Calculated properties

1. ZrTi4O10 in P-3m1, no. 164: HISS theoretical energy gap 4.7 eV [experiment: Ti0.8Zr0.2O2 (I41/amd): band gap = 3.29 eV (nanostructure, UV/vis spectroscopy)]
2. SrSiS3 in Pm-3m: hybrid DFT (HSE06) theoretical energy gap 0.0 eV